Simulation summary

TaNbO5 in Pm (-0.75% biaxial strain in the (001) plane) was studied in DFT (PBEsol) (remark: doubtful), where its mean electron mass equals 0.71 electron masses. GeSb2SeTe3 in Imm2 (at 2 GPa) was studied in DFT (PBE), where its volume equals 30.4 Å³ per atom. Within DFT (PBEsol), Al2As3Ga in No. 156 is found to have a calculated smallest direct gap of 0.855 eV. AuBiS2 in P3m1 was studied in PBE+D3(BJ), where its volume equals 26.3 Å³ per atom. ordered Sn1.5GeSi0.5N4 in No. 6 (-1.5% uniaxial strain along [100]) was studied in RPBE, where its mean electron mass equals 0.20 electron masses. Mg2Co3Pd3C2 in P-4m2 (on the lattice of Mg2Co3Ni3C2) was studied in DFT (PBEsol), where its mean distance to the nearest neighbour equals 2.003 Å and its mean distance from the Pd site to its 2 nearest neighbours equals 1.903 Å. Within TPSS, CsGaOSe in No. 25 is found to have a calculated band gap of 0.00 eV. C6Si5Sn in No. 6 (+1.5% biaxial strain in the (001) plane) was studied in DFT (PBEsol), where its volume equals 11.5 Å³ per atom. B2MgO6Zr in No. 148 (-1.5% biaxial strain in the (0001) plane) was studied in PET-OMat-S (machine-learned potential), where its energy relative to the unstrained cell equals 4.816 meV/atom and its mean in-plane stress, positive in tension equals -4.936 GPa. Within HSE06@PBE, a free-standing 2D crystal of germanium(II) sulfide (+2.4% biaxial strain in its plane) is found to have an electron affinity of 3.06 eV. Within GW (G0W0@PBE), InGaAlP3 in P3m1 (+2% biaxial strain in the (0001) plane, other dimensions held) is found to have a calculated band gap of 1.71 eV. ordered Ta0.5Nb0.5P in No. 174 was studied in DFT (PBE) (remark: doubtful: it includes the strain energy of another functional's geometry), where its energy of formation equals -0.44 eV per atom. boron nitride in No. 194 (started as NiAs type) was studied in DFT-LDA, where its calculated band gap equals 1.58 eV. Experimentally, BN (hexagonal, P63/mmc) has a band gap of 6.0 eV. W2MoSi6 in C222 (at 10 GPa) was studied in PET-OMat-S+D3(BJ) (machine-learned potential), where its volume equals 12.6 Å³ per atom. Within DFT (PBEsol), ordered Zr0.5Ti0.5Si0.5Ge0.5 in No. 25 (remark: doubtful) is found to have a mean Fermi velocity of 3.736 10⁵ m/s. Within DFT (PBEsol), ordered Cd0.25Zn0.75O in No. 8 is found to have a shortest distance from Cd to its first shell of neighbours of 2.150 Å and a longest distance from Cd to its first shell of neighbours of 2.193 Å. MoSTe in R3m (+3% biaxial strain in the (0001) plane) was studied in PBE+D3(BJ) (remark: without LO-TO splitting), where its top optical phonon equals 396 cm⁻¹. Within DFT-LDA, AuNa2 in No. 140 is found to have a volume of 23.1 Å³ per atom. In experiments on AuNa2 (I4/mcm), the volume is 25.31 Å³/atom (diffraction). CGeSi4 in Imm2 (+3% uniaxial strain along [100]) was studied in GFN1-xTB (tight binding), where its density of states within about 0.2 eV of the Fermi level equals 0.042 states/eV per atom, its energy relative to the unstrained cell equals 7.564 meV/atom and its uniaxial stress, positive in tension equals 4.391 GPa. MnRu2NiAl4 in Cmmm was studied in PW91 (remark: doubtful: it includes the strain energy of another functional's geometry), where its energy of formation equals -0.58 eV per atom. Within r2SCAN meta-GGA, AuIn3 in Pm-3n is found to have a volume of 23.7 Å³ per atom. Within WC, ordered Ba0.5Sr0.5HfO3 in No. 225 is found to have a mean electron mass of 0.45 electron masses. Within DFT (PBE), Ag3Co3Sn2 in No. 25 (+1% biaxial strain in the (100) plane) is found to have a lattice constant a of 4.433 Å, a lattice constant b of 5.817 Å, a lattice constant c of 5.157 Å, a density of 9.214 g/cm³, a mean distance to the nearest neighbour of 2.655 Å and a shortest distance from Sn to its first shell of neighbours of 2.684 Å. Within DFT (PBE), As2FeNd2 in No. 72 is found to have a volume of 23.5 Å³ per atom.